IrGe in Pnma by PET-OMat (a learned potential that was trained on PBE), at its own relaxed structure and not DFT's => volume per atom 16.0 Å³ per atom; vs experiment: volume = 15.37 Å³/atom (diffraction)
Na2Ti3O7 in P21/m by MS2 => volume per atom 12.1 Å³ per atom; vs experiment: volume = 12.16 Å³/atom (diffraction)
Heusler Ni2VSn in Fm-3m by optB86b-vdW => volume per atom 13.6 Å³ per atom; vs experiment: volume = 13.74 Å³/atom (diffraction)
BaPd(IO3)4 in P1 by DFT (PBEsol) => volume per atom 16.1 Å³ per atom; vs experiment: volume = 16.60 Å³/atom (293 K, diffraction)
P-phase NaNbO3 by AM05 => volume per atom 12.0 Å³ per atom; vs experiment: volume = 11.92 Å³/atom (diffraction)
cubic perovskite RbCoF3 by BEEF-vdW => volume per atom 15.2 Å³ per atom
CuAl2O4 spinel by revPBE => volume per atom 9.9 Å³ per atom; vs experiment: volume = 9.40 Å³/atom (diffraction)
C-type Lu2O3 by DFT (PBEsol) => volume per atom 13.7 Å³ per atom; vs experiment: volume = 14.04 Å³/atom (diffraction)
CsVO3 in Pbcm by hybrid DFT (HSE06) (remark: it relaxed far from the starting structure) => volume per atom 22.1 Å³ per atom; vs experiment: volume = 19.11 Å³/atom (diffraction)
K2FeGe3Se8 in P21 by r2SCAN+D4 => volume per atom 28.6 Å³ per atom; vs experiment: volume = 28.22 Å³/atom (153 K, diffraction)
HoN in Fm-3m by hybrid DFT (HSE06) => volume per atom 14.2 Å³ per atom; vs experiment: volume = 14.44 Å³/atom (diffraction)
KAg2SbS4 in I-42m by vdW-DF3-opt2 => volume per atom 24.8 Å³ per atom; vs experiment: volume = 25.01 Å³/atom (diffraction)